crystal & space group & system & measured & theory & remark & result \\
\hline
PtPdAuCd & P2/m & - & - & PET-OMat-S (machine-learned potential) & - & ΔH$_{f}$ -0.20 eV per atom \\
S & P3121 & +1.5% biaxial strain in the (0001) plane & unstrained S (phase not stated): density 2.1 g/cm³ (293 K, higher of two allotrope values) & PBE+D3(BJ) & - & a 4.392 Å; lattice parameter c 4.400 Å; crystal density 2.173 g/cm³; average nearest-neighbour interatomic distance 2.076 Å; shortest S–neighbor distance in the first coordination shell 2.076 Å; distance from sulfur to the furthest atom in its first coordination sphere 2.076 Å \\
HfO$_{2}$ & Pca2$_{1}$ & - & HfO2 (P21/c): volume 11.53 Å³/atom (diffraction) & GGA-PBEsol & - & V/N 11.0 A^3/atom \\
smithsonite (ZnCO$_{3}$) & R$\bar{3}$c & (10$\bar{1}$0)-plane biaxial strain: -1.5% & - & mBJ & - & hole effective mass (harmonic mean over directions) 1.918 mₑ \\
AlTaO$_{4}$ & Cmc2$_{1}$ & - & - & GGA-PBE & - & theoretical direct gap E$_{g}$,dir 3.201 eV \\
cubic InN & - & external pressure of 4.5 GPa & InN (P63mc) at ambient pressure: volume 15.39 Å³/atom (diffraction) & r2SCAN+D3(BJ) & - & V/N 15.0 A^3/atom \\
NbP & P$\bar{6}$m2 & - & NbP (tetragonal, I41md): density 6.5 g/cm³ (298 K) & GGA-PBEsol & - & a 3.290 Å; lattice parameter c 3.320 Å; crystal density 6.608 g/cm³; average nearest-neighbour interatomic distance 2.523 Å \\
CaCoSO & Cmcm & - & - & GGA-PBE & - & V/N 15.5 A^3/atom \\
Ru$_{2}$Co$_{3}$Au$_{3}$ & P4mm & uniaxially strained by -1% along [100] & - & GGA-PBEsol & - & magnetization M 0.91 μB per atom \\
W$_{3}$MoO$_{12}$ & Amm2 & - & - & PBE+U & doubtful & hole effective mass (harmonic mean over directions) 1.646 mₑ \\
CaMn2P2 & P-3m1 & no spin & - & LDA & - & mean density of states in a window of roughly ±0.4 eV centred on E$_{F}$ 1.127 states/eV per atom \\
Cu$_{2}$Cd & P6$_{3}$/mmc & uniaxially strained by -1% along [11$\bar{2}$0] & - & GGA-PBEsol & - & V/N 14.1 A^3/atom \\
Ba$_{2}$SrTi$_{3}$O$_{9}$ & P$\bar{3}$m1 & - & - & HSE06 & - & theoretical E$_{gap}$ 3.25 eV \\
Ta$_{5}$Nb & Pmm2 & - & - & GGA-PBEsol & - & mean density of states in a window of roughly ±0.2 eV centred on E$_{F}$ 0.991 states/eV per atom \\
theta-TaN & - & (0001)-plane biaxial strain: +3% & unstrained TaN (P-6m2): volume 10.78 Å³/atom (diffraction) & r²SCAN & - & V/N 11.4 A^3/atom \\
Cd$_{4}$ZnSe$_{4}$Te & R3m & - & - & Stillinger-Weber (force field) & - & bulk modulus B 53 GPa \\